Formula; Space group; System; Functional; Result; experiment
carobbiite (potassium fluoride); -; -; DFT-PBEsol; volume 18.5 Å³/atom; volume 19.11 Å³/atom (diffraction)
antifluorite sodium selenide; Fm-3m; -; DFT-PBEsol; bulk modulus 25 GPa; -
ScRu; Pm-3m; constrained to the TiRu lattice; DFT-r2SCAN; "electron-phonon coupling constant λ 0.320; electrons' mean free path at 300 K 15.39 nm"; -
fluorite CdF2; Fm-3m; at 3 GPa; WC; hole mass (harmonic mean over directions) 2.777 m_e; -
silicon carbide (SiC); P-6m2; -1% (0001) biaxial strain; rev-vdW-DF2; bulk modulus 103 GPa; unstrained SiC (β (cubic), F-43m): bulk modulus 224 GPa
NbRuRhCu; P4mm; constrained to the NbRuRhAl lattice; DFT-PBEsol; "density of states within about 0.2 eV of the Fermi level 0.670 states/eV per atom; mean Fermi velocity 3.466 10⁵ m/s; Drude plasma energy (mean over directions) 4.282 eV; Drude plasma energy (in the basal plane) 4.798 eV; Drude plasma energy (along c) 2.995 eV; resistivity times mean free path, ρλ (mean over directions) 13.14 10⁻¹⁶ Ω m²"; -
cubic niobium carbide; -; ε_[110] = +2.4%, uniaxial; PET-OMAD-S (machine-learned potential); volume 11.1 Å³/atom; unstrained NbC (Fm-3m): volume 11.16 Å³/atom (diffraction)
AlBN2; R3m; ε_[0001] = -0.5%, uniaxial; DFT-PBEsol; theoretical smallest direct gap 3.836 eV; -
TiW3Al2C2; P3m1; -; DFT-PBEsol; "elastic constant C33 345.4 GPa; elastic constant C44 151.7 GPa; Poisson's ratio (Hill average) 0.246; longitudinal speed of sound in a polycrystal 5.813 km/s; transverse speed of sound in a polycrystal 3.376 km/s; elastic Debye temperature 473.1 K"; -
In; I4/mmm; -2.4% uniaxial strain along [100]; DFT-PBEsol; density 7.485 g/cm³; unstrained In (distorted ccp, I4/mmm): density 7.31 g/cm³
rock-salt rubidium bromide; Fm-3m; -; DFT-PBE; "shear modulus (Hill average) 6.35 GPa; Young's modulus (Hill average) 16.18 GPa; elastic constant C11 27.27 GPa; elastic constant C12 4.31 GPa; elastic constant C44 4.17 GPa; highest zone-centre vibration of the computed cell 81.98 cm⁻¹"; shear modulus 6.5 GPa (polycrystal, 298 K), Young's modulus 16.71 GPa (NaCl structure, polycrystal, 298 K, Voigt-Reuss-Hill average of single-crystal constants, from single-crystal elastic constants), C11 31.85 GPa (rock salt, single crystal), C12 4.74 GPa (NaCl structure, single crystal, 4.2 K, adiabatic), C44 3.86 GPa (single crystal, 220 K)
B1 lead sulfide; -; -; DFT-r2SCAN; mean electron mass 0.17 m_e; electron mass 0.1 m_e